DFT results

## NiPt3GeSi3 (space group Pm)
optB88-vdW results
near-Fermi-level density of states (DOS, window half-width ≈ 0.4 eV): 0.286 states/eV per atom

## Zn2SSe (space group P3m1), (11-20) surface, 3.9 Å film
r²SCAN+D3(BJ) results
ionisation energy: 6.41 eV

## HfPtS4 (space group P2/m)
GGA-PBEsol results
remark: doubtful: it includes the strain energy of another functional's geometry
E_form: -0.92 eV per atom

## trigonal Zn₂CaAsSb (space group P3m1), (11-20) face, 6.4 Å film
GGA-PBEsol results
specific surface energy: 0.63 J/m^2

## trigonal AlRu₃Si₂ (space group P-3m1)
GGA-PBE results
remark: doubtful
near-Fermi-level density of states (DOS, window half-width ≈ 0.4 eV): 0.277 states/eV per atom

## orthorhombic Ga (space group Cmce), Sn_Ga center, 1 in 32
GGA-PBEsol results
near-Fermi-level density of states (DOS, window half-width ≈ 0.4 eV): 0.240 states/eV per atom

## rhombohedral Mn₃MgLi₂O₈ (space group R-3m), neutral V_O center (next to 1 Li and 3 Mn), 28-atom cell
WC results
theoretical widest gap in the density of states around EF: 0.332 eV
theoretical E_LUMO − E_HOMO: 0.000 eV

## rhombohedral ordered Si₁.₅Ge₁.₅N₄ (space group R3), neutral V_Ge center, 28-atom cell
GGA-PBEsol results
average outward breathing displacement of the defect's nearest neighbours: 0.001 Å
maximum host-atom displacement: 0.124 Å

## SnSSe, As substituting for Se in a sheet, 8.33% As
PW91 results
total spin moment per cell: 1 μ_B
maximum spin magnetic moment on a single atom: 0.310 μ_B

## trigonal ordered InAs₀.₃₇₅P₀.₁₂₅Sb₀.₅ (space group P3m1)
GGA-PBEsol results
ΔE_mix vs. P3m1 In₂AsSb and P3m1 In₂PSb: -0.085 meV atom⁻¹

## orthorhombic Al₃Ta₂Sc₂ (space group Cmmm), neutral Ta_Sc center, 28-atom cell
GGA-PBE results
near-Fermi-level density of states (DOS, window half-width ≈ 0.4 eV): 0.554 states/eV per atom

## HfSiO4 (space group P2)
MACE-MPA-0 (machine-learned potential) results
E_form: -3.21 eV per atom
experiment: HfSiO4 (I41/amd): formation enthalpy -2050 kJ/mol, or -3.542 eV/atom (powder, 298 K, drop solution calorimetry)